First-principles data

When LuTaO4 (P-421m) is calculated with DFT (r2SCAN), the atomic volume is 12.8 Å³ per atom. Experimentally, LuTaO4 (P2/c) has a volume of 11.92 Å³/atom (diffraction).
We ran DFT-LDA on Pb2SnNbO6 (P4/mmm) (at 10 GPa) and found that its unit cell dimension a is 3.970 Å, its lattice constant c is 7.930 Å, its density ρ is 9.594 g/cm³, its mean distance to the closest neighbouring atom is 2.138 Å, its shortest O–X distance (X in the first shell) is 1.957 Å and its longest O bond length in the first coordination shell is 2.008 Å.
When monoclinic Co4Rb2O7 (C2/m, no. 12) is calculated with DFT (r2SCAN), the net spin moment is 0.00 μ_B/atom.
We ran DFT (r2SCAN) on Na2TiCl6 (Fm-3m) (remark: doubtful: it includes the strain energy of another functional's geometry) and found that its formation enthalpy is -1.87 eV per atom.
When rhombohedral Nb2Zr2HfN5 (R3m, no. 160) (ε_[0001] = -0.5%, uniaxial) is calculated with DFT (r2SCAN), the unit cell dimension a is 3.192 Å, the lattice constant c is 38.75 Å, the density ρ is 8.986 g/cm³, the mean distance to the closest neighbouring atom is 2.236 Å, the shortest Zr–X distance (X in the first shell) is 2.250 Å and the longest Zr bond length in the first coordination shell is 2.309 Å.
When monoclinic H3GaO3 (P2_1/c, no. 14) (lattice fixed to that of H3AlO3) is calculated with PW91, the theoretical minimum direct band gap is 4.452 eV.
We ran DFT (r2SCAN) on monoclinic Ge2Sb2S5 (Cm, no. 8) (ε_[001] = +1.6%, uniaxial) and found that its unit-cell parameter b is 5.472 Å and its lattice constant c is 8.755 Å.
We ran revPBE+D3(BJ) on orthorhombic B5P4Sb (Imm2, no. 44) (remark: doubtful) and found that its conduction-band effective mass is 0.31 m_e.